Simulation summary

With HSE06@PBE, we obtain for zinc-blende AlP (F-43m) a theoretical energy band gap of 2.30 eV. In the lab, it shows a band gap of 2.5 eV. With GW (G0W0 from PBE), we obtain for cubic AlGa3N4 (Pm-3m) a theoretical energy band gap of 1.97 eV. Measurements on Al0.25Ga0.75N (alloy, amorphous) find an optical gap of 4.1 eV (film, from transmission cutoff near 300 nm, UV-visible transmission). With PBEsol+D3, we obtain for a trigonal In2AlPAs2(11-20) slab (P3m1) (film 4.2 angstroms in thickness) a theoretical energy band gap of 1.85 eV. With r2SCAN+rVV10, we obtain for a sheet of W2S3Se (Pm) (1 layer) a theoretical energy band gap of 1.90 eV.